Computed values

- CdZn3Se4 in Amm2, orthorhombic: DFT-HSE06 computed band gap 2.14 eV [experiment: CdZn3Se4 (alloy, F-43m): band gap 2.46 eV (film, 15 K, photoluminescence)]
- Ruddlesden–Popper Cs3Cd2Cl7: DFT-HSE06 computed band gap 3.80 eV [experiment: Cs3Cd2Cl7 (Ruddlesden-Popper n=2, I4/mmm): optical gap 4.7 eV (nanostructure, diffuse reflectance UV-vis)]
- reidite (zirconium silicate), at 15 GPa: DFT-HSE06 computed band gap 6.19 eV [experiment: ZrSiO4 (I41/amd) at ambient pressure: band gap 7.1 eV (estimate from synchrotron-excited luminescence spectra)]
- In2B3P3As2 in R3m, rhombohedral: HISS computed band gap 0.00 eV
- SiGeO4 in C2221: DFT-HSE06 computed band gap 6.34 eV
- CaZnW2O8 in I-4, tetragonal: DFT-HSE06 computed band gap 4.33 eV
- HfW2O8 (hafnium tungstate) in P-3m1, trigonal, +1.6% biaxial strain in the (0001) plane: rVV10 (remark: doubtful: it relaxed to a cell whose proportions differ from the given one's by over 8%) computed band gap 3.64 eV
- TiPdIn in Cmcm: r2SCAN+D3(BJ)-ATM computed band gap 0.00 eV
- monoclinic gallium oxide, +2.4% biaxial strain in the (100) plane: DFT-HSE06 computed band gap 4.02 eV [experiment: unstrained Ga2O3 (β, C2/m): band gap 4.85 eV (approximate)]
- K4CdAs2 in R-3m, rhombohedral: DFT-HSE06 computed band gap 1.25 eV
- Nb3W5 in Cmmm, orthorhombic: DFT-PBEsol computed band gap 0.00 eV
- copper molybdate-III in P-1, triclinic, -4.5% biaxial strain in the (010) plane, other dimensions held: HSE12 (remark: not the ground state) computed band gap 3.34 eV
- Nb5TaSn2 in P-4m2, tetragonal: DFT-HSE06 computed band gap 0.00 eV
- Al3B2P3As2 in R3m, rhombohedral, -0.75% biaxial strain in the (0001) plane: DFT-HSE06 computed band gap 0.96 eV
- chalcopyrite ZnSnP2 in I-42d, -3% uniaxial strain along [110]: DFT-HSE06 computed band gap 1.56 eV [experiment: unstrained ZnSnP2 (I-42d): band gap 1.66 eV (298 K, direct)]
- ScAl5N6 in P3m1, trigonal, -3% biaxial strain in the (0001) plane: DFT-HSE06 computed band gap 4.12 eV
- Al5P4As in I-4m2, tetragonal, at 3 GPa: DFT-HSE06 computed band gap 2.14 eV
- LiSnGaF6 in P312, trigonal: DFT-HSE06 computed band gap 5.21 eV
- CuAu-ordered GaAlN2, at 12 GPa: HSE06@PBE computed band gap 4.62 eV
- LaNi3Ag2 in Cmmm, orthorhombic, on the lattice of LaNi3Cu2: DFT-r2SCAN computed band gap 0.00 eV
- TiTaAlN in P-6m2, hexagonal: DFT-HSE06 computed band gap 0.00 eV
- Rb2MgO2 in Ibam, orthorhombic: r2SCANh computed band gap 3.98 eV
- SnSi7 in Amm2: TASK computed band gap 0.57 eV
- SiGe in P-3m1, trigonal, +0.75% biaxial strain in the (0001) plane: M05 computed band gap 1.58 eV [experiment: Si0.5Ge0.5 (alloy, amorphous): optical gap 1.45 eV (film, hydrogenated a-Si,Ge:H, about 50 at.% Ge, glow discharge, Tauc plot)]
- TiGe2 (titanium digermanide) in Fddd, orthorhombic, on the lattice of TiSi2: DFT-HSE06 computed band gap 0.00 eV [experiment: unstrained TiGe2 (Fddd): band gap 0 eV (metallic, no gap)]
- Ti5V in P-62m, hexagonal: HSEsol+SOC computed band gap 0.00 eV
- SnGe3Si6 in R3m, rhombohedral, +2.4% biaxial strain in the (0001) plane, other dimensions held: DFT-HSE06 computed band gap 0.63 eV
- Zr2SSe2Te in P3m1, trigonal, on the lattice of Sn2SSe2Te: HSE06+D3(BJ) computed band gap 0.17 eV
- HfZr3Ag8 in Immm, orthorhombic: DFT-HSE06 computed band gap 0.00 eV
- In3AlAs2Sb2 in Pmm2, orthorhombic, +1% uniaxial strain along [010]: GW (G0W0 from r2SCAN) computed band gap 0.46 eV
- SrRuIrAs2 in I-4m2, tetragonal, on the lattice of BaRuIrAs2: HISS computed band gap 0.00 eV
- Ga2Al5P4Sb3 in R3m, rhombohedral, +4.5% biaxial strain in the (11-20) plane: DFT (LDA) computed band gap 0.00 eV